Calculated properties

Na2YSbTe4 (P2/m), on the lattice of Na2LaSbTe4; DFT (PBEsol); theoretical direct band gap 1.040 eV
SrLa₂SnO₆ (R3̄); DFT (r2SCAN); cell parameter a 6.122 Å; c-axis lattice parameter 14.45 Å; mass density 6.162 g/cm³; mean distance to the closest neighbouring atom 2.173 Å; distance from strontium to the closest atom in its first coordination shell 2.458 Å; maximum first-shell bond length around strontium 2.458 Å
PtPd₂Au (P4/mmm); hybrid DFT (HSE06); theoretical electronic band gap 0.00 eV
ZnCd₄In₂S₈ (I4̄m2); DFT (PBEsol) (remark: doubtful); total (electronic + ionic) dielectric constant 10.3
Li4Se3S (P3m1); DFT (r2SCAN); volume per atom 18.7 Å³/atom
Nb₃CuAu₂Zn₆ (Cmmm), -3.6% strain applied along the [010] axis; DFT (PBEsol); average DOS within approximately ±0.4 eV of the Fermi level 0.416 states/eV per atom; axial stress under uniaxial loading (tensile positive) -3.162 GPa
In₂Ga₃N₅ (I4̄m2); DFT (PBEsol); volume per atom 12.9 Å³/atom
Ti₅Pd (Cmmm); MACE-MPA-0 (machine-learned potential); lowest optical-branch frequency at the BZ center (negative for an imaginary mode) 61.71 cm^-1
TiPtHg (P4/nmm), +1.2% shear strain between [100] and [001]; r2SCAN+SOC; average DOS within approximately ±0.2 eV of the Fermi level 0.789 states/eV per atom; E_strain 0.254 meV atom⁻¹; shear stress 0.409 GPa
Ag₂In₂SeSTe₂ (P1); SevenNet-0 (machine-learned potential); lowest optical-branch frequency at the BZ center (negative for an imaginary mode) 31.06 cm^-1
hcp Sr (P6₃/mmc); DFT (r2SCAN); volume per atom 57.3 Å³/atom; vs measured: Sr (Fm-3m): volume = 56.32 Å³/atom (diffraction)
MgCdIn₄O₈ (F4̄3m); hybrid DFT (HSE06); theoretical direct band gap 3.074 eV
SnSi₅ (I4̄m2), -1.5% strain applied along the [001] axis; revPBE0; theoretical electronic band gap 1.51 eV
YRh₂NiB (P4/mmm); PET-OMat-S (machine-learned potential); Hill-averaged shear modulus G_H 75.49 GPa; Young's modulus (Voigt–Reuss–Hill average) 197.1 GPa; second-order elastic constant C11 317.4 GPa; second-order elastic constant C12 111.2 GPa; second-order elastic constant C13 95.60 GPa; second-order elastic constant C33 282.7 GPa
zinc-blende InN, (110) plane strained biaxially by -4.5%, remaining dimensions unchanged; SevenNet-l3i5 (machine-learned potential); lowest optical-branch frequency at the BZ center (negative for an imaginary mode) 472.0 cm^-1
TaTiSi₂P₂ (P4mm); DFT (PBEsol); lowest optical-branch frequency at the BZ center (negative for an imaginary mode) 126.4 cm^-1; basal-plane ρ_e-ph at 300 K 14.87 μΩ cm; c-axis electron-phonon resistivity at 300 K 84.67 μΩ cm; electron-phonon coupling strength λ 0.397; 300 K electron mean free path 12.36 nm